{"formula": "monoclinic Ga₅N₂P₂As", "sg": "Cm", "xc": "LDA", "electronic DOS in a window of about ±0.4 eV centered on the Fermi energy [states/eV per atom]": 0.069}
{"formula": "orthorhombic YSc₂InAlN₅", "sg": "Imm2", "xc": "PBEsol", "mean atomic volume [Å^3/atom]": 11.6}
{"formula": "hexagonal lithium bismuthide (Li₃Bi)", "sg": "P6₃/mmc", "case": "neutral Li vacancy (9-fold site), 24-site supercell, μ_Li at the Li-rich limit", "xc": "PBEsol", "ΔEf [eV]": 1.40}
{"formula": "tetragonal sodium lithium chloride (NaLiCl₂)", "sg": "P4/mmm", "xc": "r2SCAN", "CBM effective mass [m_0]": 0.44}
{"formula": "Rh6PbGe", "sg": "P-6m2", "xc": "PBE", "length of lattice vector a [Å]": 5.632, "lattice constant c [Å]": 4.454}
{"formula": "monoclinic PbSi₅Ge₃C₃", "sg": "Cm", "xc": "PET-MAD-S 1.6 (machine-learned potential)", "Voigt–Reuss–Hill shear modulus [GPa]": 60.52, "polycrystalline Young's modulus (Hill) [GPa]": 151.8, "maximum phonon frequency at Γ (simulation cell) [cm⁻¹]": 772.0, "PbSi₅Ge₆–PbSi₅C₆ mixing energy (Cm endmembers as reference) [meV/atom]": 277.7, "νH": 0.254, "longitudinal wave velocity of the polycrystalline aggregate [km/s]": 6.058}
{"formula": "monoclinic Cd₄Mg₂Zn₂Se₃Te₅", "sg": "Pm", "xc": "PBEsol", "CBM effective mass [m_0]": 0.08}
{"formula": "orthorhombic platinum nickel silicide (PtNiSi₂)", "sg": "Pmn2₁", "case": "(100) surface plane, d_slab = 3.5 Å", "xc": "PBE", "γ_surf [J/m2]": 1.41}
{"formula": "YLiSi", "sg": "P-62m", "case": "(10-10) surface, 6.0 Å film", "xc": "optB88-vdW", "electron affinity χ [eV]": 2.95}
{"formula": "SrHBr", "sg": "P4/nmm", "case": "neutral Br vacancy, 24-atom cell", "xc": "PBEsol", "total magnetization of the cell [μ_B]": 0.999, "largest local spin magnetic moment μ_spin [μ_B]": 0.028}
{"formula": "triclinic Li₆Sb₂Se₃S₃", "sg": "P1", "xc": "PBEsol", "mass density [g cm⁻³]": 3.524, "average nearest-neighbor distance ⟨dNN⟩ [Å]": 2.489, "length of lattice vector a [Å]": 7.190, "cell length b [Å]": 7.208, "lattice constant c [Å]": 7.692, "average distance from S to its 5 nearest neighbors [Å]": 2.494}
{"formula": "rhombohedral PbSnSe₂Te", "sg": "R3m", "case": "2D form, number of layers: 1", "xc": "rev-vdW-DF2", "remark": "doubtful", "work function [eV]": 5.51}
{"formula": "monoclinic SnPbSi₄C₂Ge₄", "sg": "Cm", "xc": "PET-OMat-S (machine-learned potential)", "Voigt–Reuss–Hill shear modulus [GPa]": 38.59, "polycrystalline Young's modulus (Hill) [GPa]": 98.98, "maximum phonon frequency at Γ (simulation cell) [cm⁻¹]": 609.2, "νH": 0.283, "longitudinal wave velocity of the polycrystalline aggregate [km/s]": 4.948, "transverse elastic wave velocity in the polycrystal [km/s]": 2.724}
{"formula": "cubic aluminum antimonide (AlSb)", "sg": "F-43m", "case": "(110) surface plane, d_slab = 4.4 Å", "experiment": "ionisation energy = 5.22 eV ((110) face)", "xc": "HSE06@PBE", "VBM depth below vacuum [eV]": 5.45}
{"formula": "Hf3ZrS5Se3", "sg": "Pm", "xc": "PBE+D3(BJ)", "hole effective mass (harmonic mean over directions) [m_0]": 0.368}
{"formula": "monoclinic Fe-Pt-Ni compound Fe₂Pt₃Ni", "sg": "P2/m", "case": "(001) surface plane, d_slab = 13.2 Å", "xc": "RPBE", "magnetization M [μB/atom]": 1.33}
{"formula": "monoclinic Co₆Ni₂SiGe₃", "sg": "Pm", "xc": "r2SCAN", "average distance from Ge to its 10 nearest neighbors [Å]": 2.454, "average distance from Si to its 10 nearest neighbors [Å]": 2.424}
{"formula": "orthorhombic indium(III) antimonide (InSb)", "sg": "Pmmn", "case": "(010) surface plane, d_slab = 9.0 Å", "xc": "PET-OMat-S (machine-learned potential)", "γ_surf [J/m2]": 0.30}
{"formula": "monoclinic aluminum trichloride (AlCl₃)", "sg": "C2/m", "case": "2D form, N = 3 layers", "xc": "LDA", "electron affinity χ [eV]": 2.36}
{"formula": "scheelite-type calcium tungsten oxide", "experiment": "volume = 13.04 Å³/atom (298 K, diffraction)", "xc": "PBE", "mean atomic volume [Å^3/atom]": 13.6}
{"formula": "HfSSe", "sg": "C2/m", "xc": "GLLB-SC", "remark": "doubtful", "CBM effective mass [m_0]": 0.53}
{"formula": "rhombohedral Al₇As₄Sb₃", "sg": "R3m", "case": "Ga-for-Al substitution (site 6 of 7), 1/21 substitution", "experiment": "Al7As4Sb3 (alloy, F-43m): band gap = 1.64 eV (film, photocurrent spectrum)", "xc": "HSE06@PBE", "calculated largest energy gap near the Fermi level [eV]": 1.056, "calculated ε(lowest unoccupied) − ε(highest occupied) [eV]": 1.056}
{"formula": "Y2AlIn5", "sg": "I4/mmm", "xc": "PBE", "longitudinal wave velocity of the polycrystalline aggregate [km/s]": 3.687, "transverse elastic wave velocity in the polycrystal [km/s]": 1.980, "Debye temperature derived from elastic moduli [K]": 227.5}
{"formula": "hafnium zirconium sulfide (Hf₄ZrS₁₀)", "case": "As-for-S substitution (site 3 of 3) in a sheet, As doping level: 5%", "xc": "PBEsol", "remark": "doubtful", "total magnetization of the cell [μ_B]": 0.333, "largest local spin magnetic moment μ_spin [μ_B]": 0.082}
{"formula": "hexagonal hafnium zirconium carbide (HfZrC₂)", "sg": "P-6m2", "case": "(11-20) surface plane, d_slab = 6.7 Å", "xc": "PBEsol", "γ_surf [J/m2]": 3.39}
{"formula": "hexagonal zirconium niobium nitride (ZrNbN₂)", "sg": "P-6m2", "xc": "PBE", "length of lattice vector a [Å]": 3.071, "lattice constant c [Å]": 5.568}
{"formula": "rhombohedral lead tin iodide (PbSnI₆)", "sg": "R3", "xc": "rev-vdW-DF2", "CBM effective mass [m_0]": 0.89}
{"formula": "orthorhombic tungsten cobalt boride (W₂CoB₂)", "sg": "Immm", "case": "(100) surface plane, d_slab = 6.3 Å", "xc": "LDA", "electronic DOS in a window of about ±0.2 eV centered on the Fermi energy [states/eV per atom]": 0.557}
{"formula": "CdZn5S6", "sg": "P3m1", "case": "neutral S vacancy (site 5 of 6), 36-atom cell", "xc": "PBEsol", "mean outward NN displacement Δr around the defect [Å]": -0.249, "maximum host-atom displacement [Å]": 0.606}
{"formula": "tetragonal La-Y-Al compound La₃YAl₈", "sg": "P-4m2", "xc": "PBE", "mean atomic volume [Å^3/atom]": 22.0}
{"formula": "layered hexagonal aluminum nitride", "case": "(10-10) surface plane, d_slab = 8.6 Å", "experiment": "AlN (phase not stated): electron affinity = 1.9 eV (clean surface, approximate)", "xc": "PBEsol+D3(BJ)", "electron affinity χ [eV]": 2.90}
{"formula": "tetragonal indium gallium antimonide (In₂GaSb₃)", "sg": "I-4m2", "case": "(100) surface plane, d_slab = 9.2 Å", "xc": "PBE", "VBM depth below vacuum [eV]": 4.53}